First-principles data

the study of doping limits (r²SCAN, against HSE06's band edges) predicts that ZnErAsO (space group P4/nmm) has an upper limit of the Fermi level under n-type doping, measured down from the CBM of 0.91 eV and a p-type doping limit above the VBM of -0.64 eV.
r2SCAN predicts that Zr$_{6}$ON$_{2}$ (space group Pnnm) has a V/N of 16.0 A^3/atom.
r2SCAN predicts that the (01$\bar{2}$) face of Ga$_{31}$SbO$_{48}$ (space group P1) has a surface formation energy of 1.24 J m-2.
r²SCAN+rVV10 gives CrP2O7 (space group P21) a magnetic moment per atom of 0.20 Bohr magnetons per atom.
r2SCAN predicts that the (100) face of ordered Hf$_{0.5}$Ti$_{0.5}$Ge$_{2}$ (space group Amm2) has a surface formation energy of 1.18 J m-2.
r2SCAN gives TaO$_{5}$As (space group Pnma) a V/N of 15.8 A^3/atom.
DD-r²SCANH with spin-orbit coupling gives InLi$_{5}$Se$_{4}$ (space group Pmmn) a calculated bandgap energy of 3.95 eV.
r2SCAN gives the (111) face of SnHfSe (space group P4/nmm) a surface formation energy of 0.50 J m-2.
r²SCANh predicts that Zn8Ge4Si4P15N (space group P1) has a magnetic moment per atom of 0.00 Bohr magnetons per atom.
r²SCAN+rVV10 gives Cu3Se2 (space group P-421m) a V/N of 17.1 A^3/atom. Measurements on it find a volume of 17.56 Å³/atom (diffraction).
r2SCAN predicts that Fe$_{2}$ZrSiC (space group Cmcm) has a V/N of 12.5 A^3/atom.
r²SCAN+rVV10 gives ordered EuCd$_{0.5}$Zn$_{0.5}$ (space group P4/mmm) a largest site-resolved magnetic moment of 6.90 Bohr magnetons, a μ$_{0M}$ of 0.00 T, a magnitude of the spin polarisation P at the Fermi energy of 0.00 % and an energy change from FM to the most stable non-FM ordering of -63 meV per magnetic atom.
HSE06 gives Dy2MgSe4 (space group Fd-3m) (remark: 4f levels left out) a calculated bandgap energy of 2.11 eV.
r2SCAN gives Ni$_{2}$Re (space group Immm) a K$_{0}$ of 298 GPa.
r2SCAN gives GaBa$_{3}$N$_{3}$ (space group P6$_{3}$/m) a crystallographic density D$_{x}$ of 5.42 g cm⁻³, an E$_{hull}$ (compound itself excluded from the hull) of -11 meV/atom and a cohesive energy of 4.02 eV per atom.
r2SCAN predicts that Ni$_{3}$CoSi$_{4}$ (space group P2$_{1}$/m) has a magnetic moment per atom of 0.00 Bohr magnetons per atom.
r2SCAN predicts that ZrDySb (space group I4/mmm) has a formation enthalpy of -0.93 eV per atom.
r2SCAN gives NiCu$_{6}$Y$_{2}$Ba$_{4}$O$_{15}$ (space group Amm2) a crystallographic density D$_{x}$ of 6.28 g cm⁻³, an E$_{hull}$ (compound itself excluded from the hull) of 17 meV/atom, a cohesive energy of 5.10 eV per atom and a DOS(E$_{F}$) of 0.19 per eV per atom.
r²SCAN+rVV10 predicts that the (001) surface of Sb3Te (space group Cmcm) has a surface formation energy of 0.37 J m-2.
r²SCANh predicts that Mo$_{8}$VCa$_{7}$O$_{32}$ (space group P1) has a crystallographic density D$_{x}$ of 4.38 g cm⁻³ and an E$_{hull}$ (compound itself excluded from the hull) of 32 meV/atom.
r2SCAN predicts that a neutral Va$_\text{Co}$ center in Ni$_{4}$Co$_{4}$Fe (space group I4/mmm) has a total magnetic moment change ΔM upon vacancy formation of -1.28 Bohr magnetons.
HSE06, as a correction to r²SCAN predicts that the (111) face of YLa$_{3}$O$_{6}$ (space group Ia$\bar{3}$) (against: InP) has an ionisation potential at the HSE06 level of 5.95 eV and an EA (HSE06) of 1.40 eV.
r2SCAN gives MoCu$_{2}$O$_{5}$ (space group C2/m) a shear modulus of elasticity of 21 GPa and a Young's modulus (Y) of 57 GPa.
r2SCAN gives MoHfN$_{2}$ (space group Pnma) an elongation ratio of the Wulff shape of 1.03, a flatness of the minimum-surface-energy crystal shape of 1.04, a fraction of the Wulff shape covered by the predominant {hkl} family of 30 %, an area-weighted mean surface energy from the Wulff construction of 2.074 J m-2, a formation energy of a 5-nanometer particle of -1.082 eV per atom and an equilibrium morphology sphericity of 0.95.
r2SCAN gives the (110) face of cubic antiperovskite InMn$_{3}$N a surface formation energy of 1.26 J m-2.
an optimally tuned hybrid (PBE-based) gives Ag2MgSiS4 (space group Pc) a tuned short-range Hartree–Fock exchange fraction of 32.3 % and a mean-square spread of the Wannier orbital chosen for optimal tuning of 2.05 Å².
r²SCAN+rVV10 gives Al4CO4 (space group Cmc21) a formation enthalpy of -2.54 eV per atom. In the lab, it shows a formation enthalpy of -2303 kJ/mol (powder, 298.15 K, vapour pressure measurements).
r2SCAN gives PbPdCa (space group P$\bar{6}$2m) a V/N of 23.2 A^3/atom. Experimentally, it has a volume of 23.00 Å³/atom (diffraction).
r2SCAN gives Cs$_{2}$NaGdCl$_{6}$ (cesium sodium gadolinium chloride) (space group Fm$\bar{3}$m) a crystallographic density D$_{x}$ of 3.47 g cm⁻³, an E$_{hull}$ (compound itself excluded from the hull) of -25 meV/atom and a cohesive energy of 3.88 eV per atom. In the lab, it shows a density of 3.52 g/cm³.
RPBE gives the (110) face of GaZnAg$_{4}$ (space group Pnma) a surface formation energy of 0.63 J m-2.
PBEsol predicts that Fe4Co5 (space group I4/mmm) has a magnetic moment per atom of 2.11 Bohr magnetons per atom.
r²SCAN+rVV10 predicts that SnBaO$_{2}$ (space group P2$_{1}$/c) has a magnetic moment per atom of 0.00 Bohr magnetons per atom.